{"compound": "MoAlGe2", "space_group": "P42/mnm", "method": "HSE06", "calculated band gap [eV]": 0.00}
{"compound": "rhombohedral CaTi4N5", "space_group": "R-3m", "method": "r2SCAN", "shear modulus G [GPa]": 180, "Young's modulus [GPa]": 434}
{"compound": "Na2YSbO", "space_group": "P4/mmm", "method": "r2SCAN", "theoretical density [g/cm³]": 4.60, "formation energy ΔE_cp relative to the most competing phases [meV atom⁻¹]": 146, "E_coh [eV atom⁻¹]": 3.97, "density of states at the Fermi level [per eV per atom]": 0.01}
{"compound": "CuBSeS", "space_group": "Cc", "method": "r2SCAN", "volume per atom [Å^3/atom]": 15.4}
{"compound": "orthorhombic YBeVO4", "space_group": "Pnma", "method": "r2SCAN", "largest site-resolved magnetic moment [μB]": 1.51, "magnetisation μ_0M [T]": 0.00, "energy by which FM order is favored over the best competing order [meV per magnetic atom]": -7}
{"compound": "cubic Mg6SiO8", "space_group": "Fm-3m", "method": "r2SCAN", "calculated direct band gap [eV]": 5.88}
{"compound": "Pd2SnS6", "space_group": "P-3m1", "method": "r²SCAN+rVV10", "theoretical density [g/cm³]": 4.72, "formation energy ΔE_cp relative to the most competing phases [meV atom⁻¹]": 79, "E_coh [eV atom⁻¹]": 3.75}
{"compound": "tetragonal NiCoO2", "space_group": "P4/mmm", "method": "r²SCAN+U", "magnetic moment [Bohr magnetons per atom]": 0.00}
{"compound": "monoclinic Rb11Ag3O5", "space_group": "C2/m", "method": "r²SCAN+rVV10, from the optical spectrum", "plasma frequency of the Drude term [eV]": 2.34}
{"compound": "orthorhombic CsFeO4", "space_group": "Pnma", "method": "r²SCAN+U", "largest site-resolved magnetic moment [μB]": 0.78, "magnetisation μ_0M [T]": 0.10, "energy by which FM order is favored over the best competing order [meV per magnetic atom]": 2}
{"compound": "cubic Ba4CaSb3O12", "space_group": "Im-3m", "system": "(411)-oriented surface", "method": "r2SCAN", "γ_surf [J/m2]": 0.74}
{"compound": "monoclinic ordered CdSb0.5As0.5", "space_group": "P21/c", "method": "HSE06", "calculated band gap [eV]": 0.39}
{"compound": "orthorhombic SrFe2O4", "space_group": "Pnma", "measured": "SrFe2O4 (P21/c): volume = 14.32 Å³/atom (diffraction)", "method": "r2SCAN", "volume per atom [Å^3/atom]": 11.3}
{"compound": "tetragonal ZnGe5As2", "space_group": "P-4m2", "system": "temperature: 300", "method": "r2SCAN", "four-phonon scattering rate of heat-carrying phonons normalized to their total rate at 300 K (Boltzmann equation, r2SCAN functional) [%]": 8.3, "mean free path above which phonons carry half of the heat at 300 K (Boltzmann transport, r²SCAN) [nm]": 210.7, "lattice thermal conductivity enhancement on isotopic purification at 300 K (r2SCAN) [%]": 6.5}
{"compound": "rhombohedral Li16Cu5Ge5Te3", "space_group": "R3m", "method": "r2SCAN", "theoretical density [g/cm³]": 4.24, "formation energy ΔE_cp relative to the most competing phases [meV atom⁻¹]": 52, "E_coh [eV atom⁻¹]": 2.99, "density of states at the Fermi level [per eV per atom]": 0.18}
{"compound": "cubic BiIrS", "space_group": "P213", "method": "r²SCAN+rVV10", "magnetic moment [Bohr magnetons per atom]": 0.00}
{"compound": "CuWO4", "space_group": "P21/c", "measured": "CuWO4 (P-1): density = 7.5 g/cm³ (298 K)", "method": "r²SCAN+U", "theoretical density [g/cm³]": 5.80, "formation energy ΔE_cp relative to the most competing phases [meV atom⁻¹]": 71}
{"compound": "cubic WIrGa", "space_group": "F-43m", "system": "(210)-oriented surface", "method": "r2SCAN", "work function Φ [eV]": 4.55}
{"compound": "lithiated spinel LiTiO2", "method": "r2SCAN", "volume per atom [Å^3/atom]": 9.0}
{"compound": "rhombohedral Ga2As2HBr", "space_group": "R3m", "method": "HSE06+D3", "calculated band gap [eV]": 1.95}
{"compound": "cubic B4As3P", "space_group": "P-43m", "system": "temperature: 300", "method": "HSE06", "BTE-calculated κ_latt in the direction of easiest heat flow at 300 K (DFT-HSE06) [W/(m K)]": 442.00, "κ_L,avg (300 K, isotopically pure, BTE, HSE06) [W/(m K)]": 470.26, "four-phonon scattering fraction for heat-carrying phonons at 300 K (BTE, HSE06) [%]": 7.0, "phonon MFP at 50% of cumulative κ_L at 300 K from the HSE06 Boltzmann transport equation [nm]": 683.5, "a-axis lattice thermal conductivity at 300 K (BTE, HSE06) [W/(m K)]": 442.00, "lattice thermal conductivity along the b axis at 300 K from the Boltzmann transport equation with HSE06 [W/(m K)]": 442.00}
{"compound": "trigonal LiMnF3", "space_group": "P3c1", "method": "r²SCAN+U", "shear modulus G [GPa]": 18, "Young's modulus [GPa]": 48}
{"compound": "tetragonal NaCu2Ga8", "space_group": "I4/mmm", "method": "r2SCAN", "volume per atom [Å^3/atom]": 17.4}
{"compound": "PtGa2V2Te7", "space_group": "P63/mmc", "method": "r²SCAN+D4", "remark": "without scattering by spins", "isotropic average of the lattice thermal conductivity tensor at 300 K without isotopic disorder (phonon Boltzmann equation, r2SCAN meta-GGA) [W/(m K)]": 9.01}